Computed values

At the r2SCAN meta-GGA level, Ba2TaNbO7 [Amm2, No. 38] (at the lattice parameters of Sr2TaNbO7) shows a nearest-neighbor distance averaged over all atoms of 2.045 Å and a mean first-shell distance at the Ba site of 2.748 Å.
At the MACE-MPA-0 (machine-learned potential) level, L10 NiFe [P4/mmm, No. 123] shows an average volume per atom of 11.4 Å3/atom. When NiFe (P4/mmm) is measured, the volume is 11.49 Å³/atom (diffraction).
According to GGA-PBEsol, Sr6SnSiNF [F-43m, No. 216] has a polycrystalline P-wave velocity of 4.463 km/s, a transverse sound velocity v_t of the polycrystalline aggregate of 2.779 km/s and an elastic Debye temperature θ_D of 305.2 K.
According to RPA@r2SCAN, Al3Te2 [R-3m] has a formation energy of -0.17 eV per atom.
At the vdW-DF level, Ag2ZnS2 [P21/c] shows a formation energy of -0.35 eV per atom.
According to r2SCAN meta-GGA, Li2SnGeSe4 [Cm, No. 8] (at the lattice parameters of Li2SnGeS4) has a hole eff. mass (directional harmonic avg.) of 0.444 m₀.
At the PET-OMat-S (machine-learned potential) level, RuCo4NiGa2 [R-3m, No. 166] (remark: without LO-TO splitting) shows a highest Γ-point phonon frequency of 245 1/cm.
According to r2SCAN meta-GGA, PdPt4Ni3 [I4/mmm, No. 139] has an electronic density of states near the Fermi level (within about 0.2 eV) of 0.861 states/eV per atom, a degree of spin polarisation around E_F of -54.45 % and a largest local magnetic moment (spin contribution) of 1.033 Bohr magnetons.
At the r2SCAN meta-GGA level, Cs2Te3 [Cmc2_1, No. 36] (uniaxial strain ∥ [100]: +2%) shows a calculated min. direct gap of 0.857 eV.
According to r2SCAN meta-GGA, SrCaPd2CuGe3 [P1, No. 1] (uniaxial strain ∥ [001]: -1%) has an average volume per atom of 20.1 Å3/atom.
At the HSE06 hybrid DFT level, SnGe4S3Te2 [I4mm, No. 107] shows a calculated min. direct gap of 0.543 eV.
At the PET-MAD-S 1.6 (machine-learned potential) level, Cd3BeS3Se [P4/mmm, No. 123] shows an average volume per atom of 19.4 Å3/atom.
At the GGA-PBEsol level, Mn4NiIr3 [I4/mmm, No. 139] shows a C44 of 142.1 GPa, a VRH Poisson's ratio of 0.348, a polycrystalline P-wave velocity of 4.772 km/s, a transverse sound velocity v_t of the polycrystalline aggregate of 2.305 km/s and an elastic Debye temperature θ_D of 327.1 K.
At the GGA-PBEsol level, Mg3Al2P4 [C2/c] shows a strong-absorption onset (α = 10 μm⁻¹) of 2.595 eV, a reflectivity at 589 nm of 34.73 %, a n at 589 nm of 3.868, a k (589 nm) of 0.093, a n at 193 nm of 1.149 and a k (193 nm) of 2.621.
According to GGA-PBEsol, K2MnF4 [Fmmm, No. 69] has a formation energy of -2.55 eV per atom.
At the HSE06 hybrid DFT level, B5PAs3Sb [R3m] shows an average volume per atom of 14.0 Å3/atom.
At the rev-vdW-DF2 level, ZrPtAl [P-62m] (-2% uniaxial strain along [1-100]) shows a calculated bandgap of 0.00 eV.
At the PET-OMAD-S (machine-learned potential) level, Ge9Si [I-4, No. 82] shows a lowest q = 0 optical phonon frequency ν_opt (minus sign if imaginary) of 91.10 1/cm.
According to r2SCAN meta-GGA, Ti2RuNiBi2 [I-42d, No. 122] (at the lattice parameters of Zr2RuNiBi2) has a C33 of 146.3 GPa, a C44 of 35.61 GPa, a VRH Poisson's ratio of 0.296, a polycrystalline P-wave velocity of 3.916 km/s, a transverse sound velocity v_t of the polycrystalline aggregate of 2.108 km/s and an elastic Debye temperature θ_D of 253.5 K.
According to PET-OMat-S (machine-learned potential), Zr2TiWN4 [C2/m, No. 12] (-0.5% (100) biaxial strain) has an average volume per atom of 10.9 Å3/atom.
At the MACE-MPA-0 (machine-learned potential) level, LaGaN2 [P3_121, No. 152] (-3.6% axial strain along [0001] at fixed cross-section) shows an energy difference ΔE with respect to the unstrained lattice of 11.57 meV/atom and a uniaxial stress (+ tensile, − compressive) of -6.887 GPa.
According to vdW-DF-cx, K2InH5 [P4/mmm, No. 123] has a hole eff. mass (directional harmonic avg.) of 0.710 m₀, an arithmetic mean of the Voigt and Reuss shear moduli of 10.15 GPa, a Young's modulus E in the Hill approximation of 25.35 GPa, a C11 of 33.19 GPa and a C12 of 1.04 GPa.
At the MS-B86bl level, In2Al2NP3 [P3m1, No. 156] shows an average volume per atom of 20.7 Å3/atom.
At the EAM (force field) level, Ta4W2Mo3 [P-3m1, No. 164] (remark: without LO-TO splitting) shows a highest Γ-point phonon frequency of 216 1/cm.